First-principles data

SiMoN$_2$ (P6$_3$/mmc, no. 194) by r2SCAN -> atomic volume 9.0 A^3/atom
TaCuS$_2$ (P6$_3$mc, no. 186) by PBE -> atomic volume 16.5 A^3/atom
ScAg$_2$Al (Fm-3m, no. 225) by PET-OMAD-S (machine-learned potential) -> atomic volume 17.2 A^3/atom; vs lab value: volume 17.68 Å³/atom (diffraction)
MnFeNi2Ge2 (P-6m2), 2 + 2 superlattice by PET-OMat-S (machine-learned potential) -> atomic volume 12.4 A^3/atom
AlInB2Sb4 (P-4m2), 1 + 1 superlattice by MACE-MPA-0 (machine-learned potential) (remark: doubtful: it relaxed to a cell whose proportions differ from the given one's by over 8%) -> atomic volume 24.7 A^3/atom
zincblende aluminum phosphide by PBEsol+D3(BJ) -> atomic volume 20.1 A^3/atom
SnTe (R3m) by PBEsol -> atomic volume 31.1 A^3/atom; vs lab value: SnTe (Fm-3m): volume 31.55 Å³/atom (diffraction)
rhombohedral Ni3Se2 (R32) by PET-OMat-S (machine-learned potential) -> atomic volume 15.2 A^3/atom; vs lab value: volume 15.21 Å³/atom (diffraction)
FeWSi$_2$ (Amm2, no. 38) by MACE-MPA-0 (machine-learned potential) -> atomic volume 13.0 A^3/atom
PdCo4 (C2/m) by MACE-MPA-0 (machine-learned potential) -> atomic volume 12.0 A^3/atom
rocksalt sodium chloride by r2SCAN (remark: doubtful) -> atomic volume 21.8 A^3/atom; vs lab value: volume 21.99 Å³/atom (293 K, diffraction)
Ga$_4$N$_2$PAs (Pm, no. 6) by PBEsol -> atomic volume 16.1 A^3/atom
AgAu (P4/mmm, no. 123), 3 + 3 superlattice by PET-OMAD-S (machine-learned potential) -> atomic volume 16.8 A^3/atom
Ti$_4$AlGaC$_2$ (P-3m1, no. 164), 2 + 2 superlattice by PET-OMAD-S (machine-learned potential) -> atomic volume 13.5 A^3/atom
SnPbSi$_4$Ge$_6$ (Pmm2, no. 25), 2 + 2 superlattice by LDA -> atomic volume 22.8 A^3/atom
Al2PAs (P-4m2) by PBEsol -> atomic volume 21.7 A^3/atom